Simulation summary

Task: estimate the HSEsol result for MgInBi (F-43m) (remark: doubtful: the gap is so narrow that the bands may be crossed or inverted).
Answer: computed minimum direct band gap 0.033 eV

Q: What does HSE06 give for zinc metagermanate ilmenite?
A: The computed minimum direct band gap is 4.611 eV.

Task: estimate the HSE06 result for Al2GaAs3 (P3m1) (ε_biax = +2% in the (10-10) plane, all other strains zero).
Answer: computed minimum direct band gap 1.694 eV

Q: What does HISS give for RhMnTiGe (F-43m)?
A: The computed minimum direct band gap is 2.096 eV and the hole effective mass (harmonic mean over directions) is 0.357 m0.

Task: estimate the HSE06 result for CaInSCl (R3m).
Answer: computed minimum direct band gap 3.248 eV

Q: What does HSE06 give for sodium tetrachloroindate (I-4) (remark: doubtful: it relaxed to a cell whose proportions differ from the given one's by over 8%)?
A: The computed minimum direct band gap is 5.510 eV.

Q: What does DSH give for magnesium telluride (R-3m) ([11-20] axis strained uniaxially by -2%)?
A: The computed minimum direct band gap is 3.719 eV.
Measurements on unstrained MgTe (F-43m) find a band gap of 3.6 eV.

Task: estimate the r2SCAN result for AgY2NaSe4 (P2/m) (-3% [010] uniaxial strain, lateral dimensions fixed).
Answer: computed minimum direct band gap 2.139 eV

Q: What does HSE06 give for Zn3CdSe4 (P-4m2)?
A: The computed minimum direct band gap is 2.083 eV.
Experimentally, Zn3CdSe4 (alloy, F-43m) has a band gap of 2.46 eV (film, 15 K, photoluminescence).

Task: estimate the DD-r²SCANH+SOC result for PbIn2Br6 (R3).
Answer: computed minimum direct band gap 3.757 eV

Q: What does HSE06 give for CuTlSe (P4/nmm)?
A: The computed minimum direct band gap is 1.502 eV.

Q: What does DD-RSH-CAM give for HRhS2 (Pmn21) (+1% isotropic strain within the (010) plane)?
A: The computed minimum direct band gap is 1.742 eV.